Task: estimate the PBE result for NiFe (P4mm) (P4mm before relaxation).
Answer: formation energy from the elements -0.04 eV/atom

Q: What does PBEsol give for Bi2VAsO8 (I-4) ((110) plane strained biaxially by +1.6%, remaining dimensions unchanged) (remark: doubtful)?
A: The direction-averaged hole mass mh (harmonic mean) is 1.200 m_e.

Task: estimate the PBE+D3(BJ) result for CdI2-type hafnium disulfide ((0001)-plane biaxial strain: -1.5%).
Answer: energy difference ΔE with respect to the unstrained lattice 5.571 meV per atom and direction-averaged in-plane stress σip (positive for tension) -2.719 GPa

Task: estimate the PBE result for Ni2CuSn (Ama2).
Answer: calculated band-gap energy 0.00 eV

Q: What does PBE give for Sn2ZrNbO6 (R3m)?
A: The density of states within about 0.2 eV of the Fermi energy is 0.432 states/eV per atom.

Task: estimate the PBE result for LiNbO3-type magnesium metasilicate.
Answer: a-axis lattice constant 4.877 angstrom, unit cell dimension c 12.57 angstrom, crystallographic density Dx 3.863 g/cm³, average nearest-neighbor distance 1.820 angstrom, min. Mg–1NN distance 2.015 angstrom and maximum first-shell bond length around magnesium 2.138 angstrom
In experiments on MgSiO3 (orthorhombic), the density is 3.198 g/cm³ (single crystal, 298 K, X-ray density).

Task: estimate the PBEsol+D3 result for SnO2 (P3221).
Answer: V/N 15.1 Å³/atom
In experiments on SnO2 (P42/mnm), the volume is 11.92 Å³/atom (diffraction).

Task: estimate the PBE result for Hg2Zn3SeTe4 (Imm2) ((001)-plane biaxial strain: +1.5%) (remark: doubtful).
Answer: energy difference ΔE with respect to the unstrained lattice 1.881 meV per atom

Task: estimate the Stillinger-Weber (force field) result for HgZn3S3Se (P3m1).
Answer: Hill-averaged shear modulus GH 25.19 GPa, VRH-averaged elastic modulus E 68.24 GPa, elastic stiffness coefficient c11 108.7 GPa, elastic stiffness coefficient c12 59.74 GPa, elastic stiffness coefficient c13 61.07 GPa and elastic stiffness coefficient c33 125.7 GPa

Task: estimate the r2SCAN result for Ge2BiSbS5 (Cm) (-1.5% uniaxial strain along [001], other dimensions held).
Answer: energy difference ΔE with respect to the unstrained lattice 1.376 meV per atom and longitudinal stress in uniaxial tension (+) or compression (−) -1.103 GPa

Q: What does r2SCAN give for L12 AgAu3 (Pm-3m) (remark: doubtful)?
A: The density of states within about 0.2 eV of the Fermi energy is 0.260 states/eV per atom.

Q: What does rev-vdW-DF2 give for CuSe2O5 (copper diselenite) (C2/c) ((010)-plane biaxial strain: -1.5%) (remark: not the ground state)?
A: The highest spin magnetic moment among all atomic sites is 0.567 Bohr magnetons, the energy difference ΔE with respect to the unstrained lattice is 1.233 meV per atom and the direction-averaged in-plane stress σip (positive for tension) is -0.780 GPa.
As measured, CuSe2O5 (C2/c) has an ordered moment of 0.52 μB (for Cu, at 6 K, by neutron diffraction, on a single crystal).

Q: What does PBE+U give for GdIr3B4 (P63/m)?
A: The magnetization M is 0.88 μB/atom.

Task: estimate the LDA result for Hf2ZrS6 (P-3m1).
Answer: V/N 20.7 Å³/atom

Task: estimate the GFN1-xTB (tight binding) result for Al6PAs5 (P3m1).
Answer: Hill-averaged shear modulus GH 29.32 GPa, VRH-averaged elastic modulus E 76.97 GPa, elastic stiffness coefficient c11 115.0 GPa, elastic stiffness coefficient c12 49.38 GPa, elastic stiffness coefficient c13 41.24 GPa and elastic stiffness coefficient c33 122.0 GPa

Q: What does SevenNet-l3i5 (machine-learned potential) give for CdZnO2 (P3m1)?
A: The elastic stiffness coefficient c44 is 21.32 GPa, the Poisson's ratio (Hill) is 0.391, the longitudinal wave velocity of the polycrystalline aggregate is 4.927 km/s, the polycrystalline transverse sound velocity is 2.083 km/s and the Debye temperature from elastic constants is 286.5 K.

Task: estimate the PBE result for CsLiNb2O6 (R3m) (remark: doubtful).
Answer: electron band mass 1.48 m_e

Task: estimate the SCAN result for Pt4GeSi3 (P21) (remark: doubtful: it includes the strain energy of another functional's geometry).
Answer: formation energy from the elements -0.76 eV/atom

Task: estimate the MACE-MPA-0 (machine-learned potential) result for MgLi2P (Pnma).
Answer: formation energy from the elements -0.53 eV/atom

Q: What does r2SCAN give for ZrNiGeSi (Pm) (remark: doubtful: it includes the strain energy of another functional's geometry)?
A: The formation energy from the elements is -0.36 eV/atom.

Q: What does PBEsol give for an ultrathin sheet of GeIn2S2Te2 (constrained to the GeBi2S2Te2 lattice)?
A: The density of states within about 0.2 eV of the Fermi energy is 0.259 states/eV per atom.

Task: estimate the PBEsol result for SnSi5C3Ge3 (P3m1).
Answer: density of states within about 0.4 eV of the Fermi energy 0.127 states/eV per atom

Q: What does HSE06@PBE give for MgHg3S3Se (Pm)?
A: The calculated minimum direct band gap is 0.817 eV.

Q: What does PBEsol give for Ge3TiO8 (P2/m)?
A: The calculated band-gap energy is 1.30 eV.

Q: What does rev-vdW-DF2 give for CdCl2-type nickel chloride?
A: The a-axis lattice constant is 3.450 angstrom, the unit cell dimension c is 17.01 angstrom, the crystallographic density Dx is 3.683 g/cm³ and the average nearest-neighbor distance is 2.384 angstrom.
Experimentally, NiCl2 (R-3m) has a = 3.48 Å and a density of 3.6 g/cm³.

Task: estimate the SCAN result for orthorhombic magnesium silicon nitride (Pna21).
Answer: calculated minimum direct band gap 4.972 eV
In the lab, MgSiN2 (Pna21) shows a smallest direct gap of 6.35 eV (film, optical transmittance).

Task: estimate the PET-MAD-S 1.6 (machine-learned potential) result for In3AlN2Sb2 (Pmm2) (-2.4% [010] uniaxial strain).
Answer: V/N 22.0 Å³/atom

Q: What does PBE give for Li2TiMoO6 (R3) (remark: doubtful)?
A: The electron band mass is 1.67 m_e.

Task: estimate the SevenNet-l3i5 (machine-learned potential) result for marcasite-type ruthenium diarsenide (Pnnm) (remark: without LO-TO splitting).
Answer: top zone-centre optical mode 293 1/cm

Q: What does PBEsol give for La2HgGeO6 (P4/mmm)?
A: The density of states within about 0.2 eV of the Fermi energy is 0.321 states/eV per atom.

Task: estimate the r2SCAN result for HfVS4 (P-6m2) (ferromagnetic).
Answer: magnetization M 0.17 μB/atom

Task: estimate the PET-MAD-S 1.6 (machine-learned potential) result for tetragonal tungsten disilicide ((001)-plane biaxial strain: -2.4%).
Answer: V/N 12.8 Å³/atom
Experimentally, unstrained WSi2 (I4/mmm) has a volume of 13.48 Å³/atom (diffraction).